Calculated properties

| formula | space group | theory | result | observed |
|---|---|---|---|---|
| UOS | P4/nmm, #129 | r2SCAN meta-GGA | atomic volume 17 Å³/atom | volume 16.48 Å³/atom (diffraction) |
| cubic antiperovskite PbSr₃O | - | DFT (PBE) | calculated density 5.73 g cm⁻³; decomposition energy ΔEd (compound minus competing phases) -36 meV/atom; cohesive energy per atom 3.63 eV/atom; density of states at the Fermi level 0.01 per eV per atom | - |
| K₂CuFeF₆ (potassium copper iron fluoride) | I4/mmm, #139 | r2SCAN+U | ΔEf -2.6 eV/atom | - |
| ZnLuON | P4/nmm, #129 | HSE06 hybrid DFT | net magnetic moment μ 0.0 μ_B/atom | - |
| Bi₂MnTe₄ (bismuth manganese telluride) | R-3m, #166 | r2SCAN+rVV10 | shear modulus G 19 GPa; Young's modulus E 47 GPa | - |
| ScVH₄ (scandium vanadium hydride) | P6₃/mmc, #194 | r2SCAN meta-GGA | atomic volume 8 Å³/atom | - |
| KCuO₂ (potassium copper oxide) | Cmcm, #63 | DFT (PBE) | atomic volume 18 Å³/atom | volume 17.33 Å³/atom (diffraction) |
| MgAgAs-type SnAuLu | - | HSE06 hybrid DFT | theoretical electronic band gap 0.1 eV | - |